First-principles data

cubic perovskite cesium niobate
functional: DFT-PBEsol
cell volume per atom: 14 Å3/atom
experimental value: CsNbO3 (P21/c): volume = 18.67 Å³/atom (diffraction)

ZnZrH6 (R-3m), 20 GPa
functional: PET-OMAD-S (machine-learned potential)
cell volume per atom: 6 Å3/atom

InLiO (P4222), at 4 GPa
functional: DFT-PBE
volumetric change: -7.080 %

δ′-Ti2N (I41/amd)
functional: DFT-PBE
remark: doubtful: it includes the strain energy of another functional's geometry
formation energy from the elements: -1.3 eV per atom
experimental value: Ti2N (P42/mnm): formation enthalpy = -397.4 kJ/mol, or -1.373 eV/atom (handbook value quoted as experimental)

ScSbS3, atomically thin sheet
functional: DFT-PBEsol
remark: doubtful
EA: 5.2 eV

Fe2VO3F3 (Pmn21)
functional: DFT (r2SCAN)
maximum local spin moment: 3.700 μB

LiCaAgAl (F-43m), at 10 GPa
functional: DFT-PBEsol
lowest zone-center optical phonon frequency (negative if imaginary): 160.1 cm⁻¹

ZrRuN2 (R-3m), (0001) in-plane biaxial strain of -2%
functional: DFT-PBE
lattice strain Δd/d0 of the (0001) planes: 1.654 %

PbAl2HfO6 (P4/mmm)
functional: revPBE
formation energy from the elements: -2.2 eV per atom

ZnSiPAs (R3m)
functional: PBE+SOC
calculated energy band gap: 0.0 eV

GaAlS3 (Cm)
functional: DFT (LDA)
calculated direct band gap: 1.231 eV

ordered ScIn0.5Ga0.5O3 (R3)
functional: DFT-PBEsol
electron effective mass m*: 0.38 m₀